Simulation summary

We ran PBE+U on CaMn2As2O8 [R-3] and found that its volume is 12 Å³ per atom. We ran DFT-PBE on In2HfZrSi2 [P-3m1] (at 6 GPa) and found that its volume is 18 Å³ per atom. When trisodium antimonide [Pmm2] (pressure: 4 GPa) is calculated with DFT-r2SCAN, the volume is 24 Å³ per atom. As measured, Na3Sb (P63/mmc) at ambient pressure has a volume of 29.48 Å³/atom (diffraction). When In2GaSeS3 [P3m1] (pressure: 3 GPa) is calculated with PBE+D3(BJ), the volume is 23 Å³ per atom. We ran SevenNet-l3i5 (machine-learned potential) on Cs [Im-3m] (+1.5% biaxial strain in the (111) plane) (remark: doubtful: the result may have an error that comes from the set-up or the analysis) and found that its volume is 110 Å³ per atom. In experiments on unstrained Cs (Im-3m), the volume is 111.66 Å³/atom (78 K, diffraction). We ran DFT-PBEsol on TiNbNO3 [P21] and found that its volume is 10 Å³ per atom. We ran PET-OMAD-S (machine-learned potential) on titanium vanadium silicide (Ti3VSi4) [Pm] and found that its volume is 14 Å³ per atom. We ran DFT-PBE on ZrTiO4 [P-4m2] and found that its volume is 11 Å³ per atom.